{"formula": "OTa", "sg": "Pm-3m", "experiment": "OTa (Fm-3m): volume 10.81 Å³/atom (diffraction)", "xc": "SCAN", "volume [Å³/atom]": 12}